Q: What does DFT-LDA give for NbSbO5 (P4/n)?
A: The hole effective mass (harmonic mean over directions) is 3.200 m0.

Q: What does DFT (PBEsol) give for Pt3S2SeOTe2 (Cm, monoclinic)?
A: The K_0 is 51 GPa.

Q: What does hybrid DFT (HSE06) give for the calcium vanadium oxide Ca2VO3 (C2/m, monoclinic)?
A: The volume per atom is 12.3 Å^3/atom.

Q: What does TPSS give for the cadmium mercury selenide CdHgSe2 (R3m, rhombohedral)?
A: The D(E) averaged from about 0.2 eV below to about 0.2 eV above E_F is 0.226 states/eV per atom and the Fermi-surface average of v_F is 1.841 10⁵ m/s.

Task: estimate the PBEsol+D3(BJ) result for the magnesium zinc selenide MgZnSe2 (P-4m2, tetragonal).
Answer: volume per atom 23.5 Å^3/atom

Task: estimate the DFT-LDA result for SrOBr (C2/m).
Answer: formation energy -2.34 eV per atom

Task: estimate the DFT (r2SCAN) result for Zn2AlSbSO5 (P1, triclinic).
Answer: calculated E_g 1.63 eV

Q: What does DFT (PBEsol) give for the strontium iridium phosphide SrIr2P2 (P3221, trigonal)?
A: The min. optical phonon freq. at Γ (imag. as negative) is 95.71 cm-1.

Q: What does DFT-LDA give for Al2GaB2P5 (Cm)?
A: The formation energy is -0.35 eV per atom.

Task: estimate the GAM result for the calcium gold zinc silicide CaAuZn2Si (I4mm, tetragonal) (remark: without LO-TO splitting).
Answer: highest Γ-point phonon frequency 335 cm-1

Q: What does r2SCAN+D3(BJ)-ATM give for the rubidium magnesium indium bromide RbMgInBr6 (P312, trigonal) (remark: doubtful)?
A: The hole effective mass (harmonic mean over directions) is 1.645 m0.

Task: estimate the SG4 result for intermetallic Ba4Ag (Pm-3m, cubic) (remark: without LO-TO splitting).
Answer: highest Γ-point phonon frequency 111 cm-1

Q: What does r2SCAN+D3(BJ)-ATM give for CsCdClBr2 (P21/m) (remark: doubtful)?
A: The hole effective mass (harmonic mean over directions) is 5.240 m0.

Task: estimate the MACE-MPA-0 (machine-learned potential) result for intermetallic VPtGa (P-62m, hexagonal) (remark: without LO-TO splitting).
Answer: highest Γ-point phonon frequency 219 cm-1

Task: estimate the PET-OMat-S (machine-learned potential) result for BaPtAl2 (R-3m).
Answer: min. optical phonon freq. at Γ (imag. as negative) 58.54 cm-1

Q: What does PET-MAD-S 1.6 (machine-learned potential) give for chalcopyrite ZnSnAs2 (I-42d) (+1% biaxial strain in the (001) plane, other dimensions held) (remark: without LO-TO splitting)?
A: The highest Γ-point phonon frequency is 228 cm-1.

Q: What does AM05 give for α-IrV (Cmmm, orthorhombic) (+2.4% strain along [010], no Poisson relaxation)?
A: The D(E) averaged from about 0.2 eV below to about 0.2 eV above E_F is 0.734 states/eV per atom and the Fermi-surface average of v_F is 2.484 10⁵ m/s.

Experiment gives BaZrO3 (Pm-3m) a volume of 14.73 Å³/atom (diffraction).
Task: estimate the r2SCAN+D3(BJ) result for the barium zirconium oxide BaZrO3 (R-3, rhombohedral).
Answer: volume per atom 16.2 Å^3/atom

Q: What does DFT (PBEsol) give for the tantalum niobium tungsten carbide Ta4NbWC3 (P3m1, trigonal)?
A: The K_0 is 275 GPa.

Task: estimate the DFT (r2SCAN) result for the titanium silicide Ti2Si (P63/mmc, hexagonal).
Answer: volume per atom 15.0 Å^3/atom

Task: estimate the vdW-DF3-opt1 result for Ca2Al2Se5 (P-3m1).
Answer: min. optical phonon freq. at Γ (imag. as negative) 36.85 cm-1

Experimentally, unstrained Al3Ti (phase not stated) has a band gap of 0 eV (metallic, no gap).
Q: What does HSE03 give for cubic Al3Ti (+1% equibiaxial strain in (001))?
A: The calculated E_g is 0.00 eV.

Q: What does r2SCAN-L give for TiHf2Se4S2 (C2/m, monoclinic)?
A: The calculated E_g is 0.31 eV.

Task: estimate the SCAN result for the iron nitride Fe3N2 (I4/mmm, tetragonal) (+1.5% strain along [100], no Poisson relaxation) (remark: not the ground state).
Answer: magnetization M 0.00 μ_B/atom

Q: What does hybrid DFT (HSE06) give for Sr3CaN2F2 (R-3m) (remark: doubtful: the cell and its end members may not have kept one structure)?
A: The energy relative to the composition-weighted average of Sr2NF and Ca2NF in their Fd-3m forms is 14.76 meV/atom.

Task: estimate the DFT-LDA result for Ba2Mg3Si (R-3m).
Answer: formation energy -0.18 eV per atom

Task: estimate the mBEEF result for the titanium vanadium silicide Ti2VSi3 (Amm2, orthorhombic).
Answer: volume per atom 13.8 Å^3/atom

Task: estimate the TPSS result for orthorhombic OsB2 (Pmmn) (+2% biaxial strain in the (001) plane).
Answer: D(E) averaged from about 0.2 eV below to about 0.2 eV above E_F 0.210 states/eV per atom, total energy per atom referenced to zero strain 14.57 meV/atom and half-trace of the in-plane stress tensor (compression negative) 12.41 GPa

Q: What does GFN1-xTB (tight binding) give for Ge4PbC3 (P3m1) (remark: without LO-TO splitting)?
A: The highest Γ-point phonon frequency is 867 cm-1.

In the lab, NbLiO3 (R3c) at ambient pressure shows a smallest direct gap of 4.12 eV (optical absorption).
Q: What does DFT (PBEsol) give for ferroelectric NbLiO3 (R3c, rhombohedral) (pressure: 6 GPa)?
A: The calculated minimum direct energy gap is 3.619 eV.

Task: estimate the HSE06+D3(BJ) result for VN2S6 (R3, rhombohedral) (+1.5% equibiaxial strain in (0001)).
Answer: D(E) averaged from about 0.2 eV below to about 0.2 eV above E_F 0.296 states/eV per atom, total energy per atom referenced to zero strain 3.838 meV/atom and half-trace of the in-plane stress tensor (compression negative) 2.521 GPa

Task: estimate the DFT-LDA result for intermetallic Co5Al (Cmmm, orthorhombic).
Answer: magnetization M 1.06 μ_B/atom